Simulation summary

| Compound | Space group | Method | Result | expt. |
|---|---|---|---|---|
| WTaTi2C4 | P2/m | PBEsol | D_calc 10.33 g/cc; mean nearest-neighbor separation 2.161 Å; a 5.314 Å; b lattice parameter 3.065 Å; unit-cell edge length c 5.321 Å; β (conventional cell) 109.4 degrees | - |
| Au4Pd4Ge | I4/mmm | r2SCAN | D_calc 14.62 g/cc; mean nearest-neighbor separation 2.711 Å; a 8.283 Å; unit-cell edge length c 4.258 Å; average distance from the Au site to its 12 nearest neighbors 2.834 Å | - |
| Pb2Ta2CGe3 | Pmm2 | r2SCAN | D_calc 8.437 g/cc; mean nearest-neighbor separation 2.460 Å; a 3.134 Å; b lattice parameter 4.587 Å; unit-cell edge length c 13.78 Å; average distance from the Ta site to its 4 nearest neighbors 2.432 Å | - |
| GaTiLaGe2 | I-4m2 | r2SCAN | D_calc 6.566 g/cc; mean nearest-neighbor separation 2.740 Å; a 4.076 Å; unit-cell edge length c 12.23 Å; average distance from the Ga site to its 8 nearest neighbors 2.753 Å | - |
| Y2AlSi3 | Imm2 | r2SCAN | D_calc 4.034 g/cc; mean nearest-neighbor separation 2.563 Å; a 4.107 Å; b lattice parameter 4.146 Å; unit-cell edge length c 13.97 Å; average distance from the Y site to its 12 nearest neighbors 3.132 Å | - |
| Zn4HgSe3Te2 | R3m | r2SCAN | D_calc 6.044 g/cc; mean nearest-neighbor separation 2.522 Å; a 4.187 Å; unit-cell edge length c 51.79 Å; average distance from the Hg site to its 4 nearest neighbors 2.768 Å | - |
| ScSrBaSbO6 | Cm | HSE06 | D_calc 6.037 g/cc; mean nearest-neighbor separation 2.137 Å; a 9.946 Å; b lattice parameter 5.746 Å; unit-cell edge length c 5.753 Å; β (conventional cell) 125.3 degrees | - |
| RhKRb2F6 | Fm-3m | HSE06 | D_calc 3.920 g/cc; mean nearest-neighbor separation 2.272 Å; a 8.977 Å; average distance from the K site to its 6 nearest neighbors 2.512 Å | density = 4.01 g/cm³ (elpasolite, powder), a = 8.876 Å (diffraction) |
| Ga3La2Y | P4/mmm | r2SCAN | D_calc 6.274 g/cc; mean nearest-neighbor separation 3.166 Å; a 3.703 Å; unit-cell edge length c 11.12 Å; average distance from the Y site to its 8 nearest neighbors 3.080 Å | - |
| In3Ga2As2Bi3 | R3m | r2SCAN | D_calc 6.580 g/cc; mean nearest-neighbor separation 2.659 Å; a 4.479 Å; unit-cell edge length c 54.94 Å; average distance from the Bi site to its 4 nearest neighbors 2.798 Å | - |
| AlGaIn2Sb4 | I-4 | r2SCAN | D_calc 5.277 g/cc; mean nearest-neighbor separation 2.708 Å; a 6.359 Å; unit-cell edge length c 12.66 Å; average distance from the Sb site to its 4 nearest neighbors 2.752 Å | - |
| CrB-type yttrium monosilicide | Cmcm | r2SCAN | D_calc 4.469 g/cc; mean nearest-neighbor separation 2.729 Å; a 4.285 Å; b lattice parameter 10.56 Å; unit-cell edge length c 3.842 Å; average distance from the Y site to its 7 nearest neighbors 3.013 Å | density = 4.53 g/cm³ (X-ray), a = 4.25 Å (on the paper's own axes) |
| SeTe2 | P1 | HSE06+D3 | D_calc 5.695 g/cc; mean nearest-neighbor separation 2.617 Å; a 4.516 Å; b lattice parameter 7.100 Å; unit-cell edge length c 7.113 Å; average distance from the Te site to its 2 nearest neighbors 2.683 Å | - |
| RhPtW | P4/nmm | r2SCAN | D_calc 17.81 g/cc; mean nearest-neighbor separation 2.691 Å; a 2.729 Å; unit-cell edge length c 12.07 Å; average distance from the Rh site to its 12 nearest neighbors 2.735 Å | - |
| AuAgLi2S2 | C2/m | r2SCAN | D_calc 5.560 g/cc; mean nearest-neighbor separation 2.389 Å; average distance d_avg from Ag to the 2 nearest atoms 2.429 Å; average distance d_avg from Au to the 2 nearest atoms 2.327 Å | - |
| PbSi5C6 | P-4m2 | r2SCAN | D_calc 5.079 g/cc; mean nearest-neighbor separation 1.925 Å; a 3.173 Å; unit-cell edge length c 13.63 Å; average distance from the Pb site to its 4 nearest neighbors 2.208 Å | - |